Computed values

We ran DFT (LDA) on VCoSi in F-43m (+2.4% biaxial strain in the (001) plane) and found that its average volume per atom is 12.9 Å³ per atom. In experiments on unstrained VCoSi (Pnma), the volume is 12.23 Å³/atom (293 K, diffraction).

When La3Cd2Sn2 in Immm is calculated with MACE-MPA-0 (machine-learned potential), the bulk modulus K is 46 GPa.

When Lu2CoNi3 in R-3m is calculated with DFT-r2SCAN, the DOS within ~0.2 eV of EF is 0.678 states/eV per atom, the spin polarization near the Fermi level is -25.92 % and the maximum local spin moment is 1.618 μB.

When Ba3GeS4O in R3m is calculated with r2SCAN+D3(BJ) (remark: doubtful: it includes the strain energy of another functional's geometry), the formation energy per atom is -2.04 eV atom⁻¹.